Q: What does PBE+D3 give for orthorhombic zinc germanium nitride (Pna2₁)?
A: The volume is 11.7 Å³ per atom.
In experiments on it, the volume is 11.40 Å³/atom (diffraction).

Task: estimate the PBE result for SnSiO₃ (R32).
Answer: volume 11.5 Å³ per atom